formula & symmetry & case & measured & functional & remark & result \\
\hline
TiCr$_{2}$SiC$_{4}$ & No. 156 & - & - & HSE06 & without LO-TO splitting & ω$_{max}$(Γ) 788 cm⁻¹ \\
Hf2TiSe6 & R-3 & - & - & HSE06+D3(BJ) & - & calculated band gap 0.42 eV \\
cubic CdS & No. 216 & - & CdS (wurtzite, P63mc): thermal conductivity = 0.16 W/(cm K) (298 K) & PBEsol & - & average lattice thermal conductivity at 300 K 15.95 W/m-K; κ$_{l}$,avg (300 K, no isotope scattering) 16.84 W/m-K \\
Zr4GeSi & I422 & - & - & PET-MAD-S 1.6 (machine-learned potential) & - & E$_{f}$ -0.82 eV per atom \\
K$_{2}$MgC$_{2}$O$_{6}$ & No. 166 & - & - & PBEsol & - & min. optical phonon freq. at Γ (imag. as negative) 70.45 cm⁻¹ \\
lutetium scandium tin oxide (Lu$_{2}$ScSn$_{3}$O$_{6}$) & No. 12 & - & - & PBEsol & without LO-TO splitting & ω$_{max}$(Γ) 564 cm⁻¹ \\
intermetallic IrRh$_{2}$Al$_{3}$ & No. 65 & - & - & PET-OMat-S (machine-learned potential) & - & compression modulus 201 GPa \\
silver tin antimonide (AgSnSb) & No. 216 & +0.75% uniaxial strain parallel to [001] & - & r2SCAN & - & total energy per atom referenced to zero strain 0.250 meV/atom; σ (uniaxial, tension positive) 0.406 GPa \\
BaPdBiO6 & No. 149 & same cell size and shape as BaPdSbO6 & - & HSE06 & without LO-TO splitting & ω$_{max}$(Γ) 684 cm⁻¹ \\
intermetallic PtAu & No. 129 & 2/2 superlattice & - & PBEsol & - & DOS near E$_{F}$ (about ±0.4 eV) 0.915 states/eV per atom; direction-averaged ω$_{p}$ 5.807 eV; free-carrier plasma energy in the ab plane 6.261 eV; unscreened plasma frequency along c 4.770 eV; ρ$_{0λ}$ averaged over transport directions 8.021 10⁻¹⁶ Ω m²; (ρλ)_ab 7.072 10⁻¹⁶ Ω m² \\
strontium gold germanide (Sr$_{2}$Au$_{3}$Ge) & No. 166 & (0001) biaxial strain, ε = +1.5% & - & PBEsol & - & average volume per atom 22.3 Å³/atom \\
Sn$_{3}$Ge$_{8}$Si & No. 156 & under +2.25% shear between [11-20] and [0001] & - & PET-MAD-S 1.6 (machine-learned potential) & without LO-TO splitting & ω$_{max}$(Γ) 379 cm⁻¹ \\
intermetallic MnFe$_{2}$Al$_{3}$ & No. 123 & at a pressure of 8 GPa & - & HLE17 & - & net magnetization 1.09 μ_B/atom \\
Mg2Cd2SSe2Te & Amm2 & - & - & PBEsol & - & directionally averaged hole effective mass (harmonic mean) 0.332 m0; G$_{Hill}$ 14.84 GPa; Hill Young's modulus E$_{H}$ 40.30 GPa; Poisson's ratio from the Hill-averaged bulk and shear moduli 0.358; longitudinal wave velocity of the polycrystalline aggregate 3.893 km/s \\
Al2S3 & Cm & - & - & r2SCAN+D3(BJ) & - & highest Γ-point phonon frequency of the simulation cell 549.7 cm⁻¹ \\
In$_{2}$Al$_{3}$As$_{4}$Bi & No. 160 & - & - & r2SCAN & - & average volume per atom 26.8 Å³/atom \\
magnesium zinc selenide (MgZn$_{6}$Se$_{7}$) & No. 160 & - & - & PBEsol & without LO-TO splitting & ω$_{max}$(Γ) 327 cm⁻¹ \\
ZrCuIn & P63/mmc & - & - & r2SCAN & - & ρ$_{0λ}$ along c 35.14 10⁻¹⁶ Ω m² \\
Ti$_{6}$AlSiC$_{4}$ & No. 187 & - & - & HSE06 & - & calculated band gap 0.00 eV \\
intermetallic BaCdCu$_{2}$Hg & No. 22 & - & - & PBEsol & - & average volume per atom 22.2 Å³/atom \\
gamma-H$_{4}$NBr & - & - & volume = 11.70 Å³/atom (diffraction) & LDA & - & average volume per atom 9.9 Å³/atom \\
BeO2 & Pa-3 & +2% biaxial strain in the (001) plane & - & PET-OMAD-S (machine-learned potential) & - & average volume per atom 6.6 Å³/atom \\
intermetallic Ag$_{3}$Cu$_{2}$In & No. 187 & - & - & PBEsol & - & compression modulus 111 GPa \\
SrLiSi & P63/mmc & - & - & PBEsol & doubtful & DOS near E$_{F}$ (about ±0.2 eV) 1.040 states/eV per atom \\